Q: What does DFT (r2SCAN) give for N2TiZr [P-6m2, #187]?
A: The N(E) within ~0.2 eV of EF is 0.251 states/eV per atom.

Q: What does DFT (r2SCAN) give for WC-type MoN [P-6m2]?
A: The N(E) within ~0.2 eV of EF is 0.533 states/eV per atom and the avg. Fermi velocity vF is 6.453 10⁵ m/s.

Task: estimate the DFT (r2SCAN) result for HfN4Ti3 [R-3m, #166] (+2% uniaxial strain along [0001]).
Answer: volume per atom 10.2 Å^3/atom

Task: estimate the DFT (r2SCAN) result for Al3Ga [Cmmm, #65] (remark: doubtful).
Answer: avg. Fermi velocity vF 11.94 10⁵ m/s

Task: estimate the DFT (PBE) result for InN2Sc [R-3m, #166] (+2.4% uniaxial strain along [1-100]) (remark: without LO-TO splitting).
Answer: highest Γ-point phonon frequency 555 1/cm

Q: What does PET-OMat-S (machine-learned potential) give for InGa2TiSb4 [Pmm2]?
A: The incompressibility is 41 GPa.

Q: What does DFT (PBEsol) give for Fe2W [P63/mmc, #194] (+3.6% shear strain between [0001] and [1-100]) (remark: doubtful)?
A: The total magnetic moment per atom is 0.40 Bohr magnetons per atom.

Q: What does GFN1-xTB (tight binding) give for GeN4Si2 [P21/m, #11] (+3% biaxial strain in the (001) plane, other dimensions held)?
A: The electron band mass is 0.98 m₀.

Task: estimate the DFT (r2SCAN) result for 2H-AsIn.
Answer: volume per atom 28.5 Å^3/atom
As measured, AsIn (F-43m) has a volume of 27.79 Å³/atom (diffraction).

Q: What does optB88-vdW give for Ca3La3Sn2 [Pmmm] (-3% biaxial strain in the (001) plane)?
A: The N(E) within ~0.2 eV of EF is 0.959 states/eV per atom, the elastic strain energy is 14.75 meV per atom and the average in-plane stress (tensile positive) is -2.493 GPa.

Q: What does DFT (PBE) give for FePtO3 [Cmcm] (at 4 GPa)?
A: The total magnetic moment per atom is 0.80 Bohr magnetons per atom.

Q: What does DFT (r2SCAN) give for HfNb2O9Pb3 [Cmmm, #65] (-1% biaxial strain in the (001) plane)?
A: The maximum distance from Nb to its first-shell neighbors is 2.053 Å and the lattice strain Δd/d0 of the (001) planes is 0.673 %.